{"formula": "CdZn5S5Se", "sg": "P3m1", "xc": "PET-MAD-S 1.6 (machine-learned potential)", "bulk modulus K [GPa]": 69}
{"formula": "LiIn3As2Te2", "sg": "No. 115", "xc": "PET-OMat-S (machine-learned potential)", "shear modulus (VRH average) [GPa]": 16.09, "E_VRH [GPa]": 41.47, "stiffness matrix element C11 [GPa]": 64.25, "stiffness matrix element C12 [GPa]": 13.34, "stiffness matrix element C13 [GPa]": 23.86, "stiffness matrix element C33 [GPa]": 44.99}
{"formula": "Sn3C5", "sg": "P-43m", "xc": "MS1", "ΔH_f [eV atom⁻¹]": 1.25}
{"formula": "Cu3AsSe3S", "sg": "R3m", "case": "at 1 GPa", "xc": "MN15-L", "N(E) within ~0.2 eV of E_F [states/eV per atom]": 0.254}
{"formula": "CaAuP", "sg": "No. 194", "xc": "HSE", "frequency of the lowest Γ-point optical mode (negative values denote imaginary frequencies) [cm^-1]": 56.62}
{"formula": "In2GaN3", "sg": "No. 6", "xc": "GFN1-xTB (tight binding)", "volume [Å3/atom]": 15.6}
{"formula": "L12-ordered Au3Cu", "case": "+1% biaxial strain in the (110) plane", "xc": "mBEEF", "elastic strain energy [meV per atom]": 0.676, "direction-averaged in-plane stress σ_ip (positive for tension) [GPa]": 1.709}
{"formula": "post-perovskite MgGeO3", "sg": "No. 63", "case": "+1% biaxial strain in the (100) plane", "xc": "r²SCAN", "remark": "without LO-TO splitting", "maximum zone-center phonon frequency (no LO-TO splitting) [cm^-1]": 729, "lab value": "unstrained MgGeO3 (R-3): highest zone-centre phonon = 722 cm⁻¹ (powder, Raman and infrared spectroscopy)"}
{"formula": "BaCuAgSnGe", "sg": "No. 44", "xc": "r²SCAN", "frequency of the lowest Γ-point optical mode (negative values denote imaginary frequencies) [cm^-1]": 26.29}
{"formula": "MgSnPbTe3", "sg": "No. 44", "xc": "SCAN+rVV10", "remark": "doubtful: the gap is so narrow that the bands may be crossed or inverted", "computed minimum direct energy gap [eV]": 0.851}
{"formula": "Na4ZnSb2", "sg": "No. 166", "xc": "PET-OMAD-S (machine-learned potential)", "remark": "without LO-TO splitting", "maximum zone-center phonon frequency (no LO-TO splitting) [cm^-1]": 288}
{"formula": "ordered Cd0.2Zn0.8S0.6Se0.4", "sg": "No. 160", "case": "on the lattice of MgZn4S3Se2", "xc": "GGA-PBEsol", "remark": "doubtful", "orientationally averaged electronic relative permittivity ε_r,∞": 6.646, "orientationally averaged refractive index in the long-wavelength limit": 2.578}
{"formula": "LaLuCo2Si2", "sg": "No. 74", "xc": "r²SCAN", "maximum phonon frequency at Γ (simulation cell) [cm^-1]": 400.6}
{"formula": "Ti6In2P", "sg": "No. 189", "xc": "r²SCAN", "electrical resistivity at 300 K [μΩ-cm]": 41.1}
{"formula": "TiMoCo6", "sg": "No. 123", "xc": "GGA-PBEsol", "ΔH_f [eV atom⁻¹]": -0.20}
{"formula": "SrCaSb", "sg": "No. 139", "xc": "GGA-PBEsol", "bulk modulus K [GPa]": 35}
{"formula": "rocksalt ScS", "case": "-2.25% uniaxial strain along [001]", "xc": "optB86b-vdW", "volume [Å3/atom]": 17.1, "lab value": "unstrained ScS (Fm-3m): volume = 17.23 Å³/atom (diffraction)"}
{"formula": "RbTlInNbTe4", "sg": "No. 23", "xc": "GGA-PBEsol", "remark": "without LO-TO splitting", "maximum zone-center phonon frequency (no LO-TO splitting) [cm^-1]": 267}
{"formula": "LiFePb2O6", "sg": "No. 146", "xc": "PBEsol+SOC", "computed band-gap energy [eV]": 0.00}
{"formula": "YRuSi", "sg": "P4/nmm", "xc": "LDA", "volume [Å3/atom]": 18.4}
{"formula": "CsBiIn2Br6", "sg": "R3", "xc": "HSE", "frequency of the lowest Γ-point optical mode (negative values denote imaginary frequencies) [cm^-1]": 25.17}
{"formula": "B12AsP", "sg": "No. 160", "xc": "GGA-PBEsol", "remark": "doubtful", "hole effective mass (harmonic mean over directions) [m_e]": 0.731}
{"formula": "TiSnSe4", "sg": "No. 17", "xc": "SOGGA", "hole effective mass (harmonic mean over directions) [m_e]": 1.006}
{"formula": "Cs2HgSe2", "sg": "No. 139", "xc": "SOGGA11", "computed minimum direct energy gap [eV]": 2.368, "lab value": "Cs2HgSe2 (Pbam): optical gap = 3.0 eV (at an unstated temperature, by diffuse reflectance, on a powder)"}